DFT results

When LaB4 (P4/mbm) is measured, the volume is 11.21 Å³/atom (diffraction). r²SCAN predicts that LaB4 in P4/mbm has a volume per atom of 11.2 Å^3/atom.
GGA-PBEsol gives cubic KLaTi2O6 in #225 a volume per atom of 11.7 Å^3/atom.